formula, symmetry, system, functional, volume [Å³ per atom], experimental value
tetragonal NbDyS4, I-4m2, at 2 GPa, GGA-PBEsol, 22.4, -
rock-salt tin(II) selenide, Fm-3m, -, r²SCAN, 27.2, volume 27.27 Å³/atom (diffraction)
cubic Pd3LaB, Pm-3m, at 4 GPa, GGA-PBE, 16.7, Pd3LaB (Pm-3m) at ambient pressure: volume 15.13 Å³/atom (diffraction)
Si3Ge2Sn, Imm2, +1% biaxial strain in the (001) plane, GGA-PBE, 24.1, -
cubic AuCs2AsBr6, Fm-3m, -, GGA-PBE, 33.9, -
orthorhombic Cd3SSeTe, Imm2, -, GGA-PBEsol, 28.9, -
monoclinic Ni3Pt2Fe5, P2/m, -, PET-OMat-S (machine-learned potential), 12.4, -
orthorhombic AlScYN3, Imm2, at 8 GPa, GGA-PBEsol, 11.0, -
orthorhombic SnHfPb2O6, Amm2, -, SevenNet-0 (machine-learned potential), 14.4, -
zinc-blende indium(III) arsenide, -, +1% (001) biaxial strain, GFN1-xTB (tight binding), 28.3, unstrained InAs (F-43m): volume 27.79 Å³/atom (diffraction)
tetragonal TaBe12, I4/mmm, -, CHGNet 0.3.0 (machine-learned potential), 8.6, -
monoclinic ordered Mg0.5Zn0.5O, Cm, uniaxial strain ε = -1% along [100], GGA-PBEsol, 11.8, -
monoclinic ordered ScIn0.5Ga0.5YN3, C2, -, PET-MAD-S 1.6+D3(BJ) (machine-learned potential), 12.3, -
monoclinic ordered Ge0.9375Si0.0625, Pm, at 1 GPa, Tersoff (force field), 22.2, -
PdNiSi2, P21/m, +0.75% biaxial strain in the (001) plane, PET-MAD-S 1.6 (machine-learned potential), 13.5, -
monoclinic ordered Cd0.25Zn0.75Se0.5Te0.5, Pm, at 1 GPa, GGA-PBEsol, 25.9, -